First-principles data

Formula  Space group  System  measured  Functional  Remark  Result
ordered Zn<sub>0.8</sub>Cd<sub>0.2</sub>S<sub>0.6</sub>Se<sub>0.4</sub>  I4mm, tetragonal  -  -  SevenNet-0 (machine-learned potential)  -  volume 20 Å³/atom
zinc-blende ZnS  F-43m  +1% uniaxial strain along [110]  unstrained ZnS (F-43m): volume 20.51 Å³/atom (diffraction)  Stillinger-Weber (force field)  -  volume 20 Å³/atom
Cs<sub>4</sub>Sn<sub>3</sub>PbSb<sub>4</sub>  P3m1, trigonal  -2.4% biaxial strain in the (10-10) plane  -  PBEsol  without LO-TO splitting  highest-frequency Γ mode without LO–TO splitting 160 cm⁻¹
Sr<sub>2</sub>NiAuN  P4/mmm, tetragonal  -  -  r²SCAN+SOC  -  mean density of states in a window of roughly ±0.2 eV centred on E<sub>F</sub> 0.490 states/eV per atom
ordered In<sub>0.25</sub>Al<sub>0.75</sub>P  Amm2, orthorhombic  at 3 GPa  -  PBEsol  -  lowest q = 0 optical phonon frequency ν<sub>opt</sub> (minus sign if imaginary) 60.39 cm⁻¹; directionally averaged lattice thermal conductivity κ<sub>L</sub> at 300 K 27.82 W/(m·K); average κ<sub>L</sub> at 300 K (isotopically pure) 27.87 W/(m·K)
Ca3Zn5S5Se3  P3m1  -  -  PBEsol  without LO-TO splitting  highest-frequency Γ mode without LO–TO splitting 376 cm⁻¹
In3AlSbAs3  Amm2  -  -  r²SCAN+rVV10  -  calculated band gap E<sub>g</sub> 0.3 eV
CsYCdI<sub>6</sub>  P312, trigonal  -  -  r2SCAN  -  volume 51 Å³/atom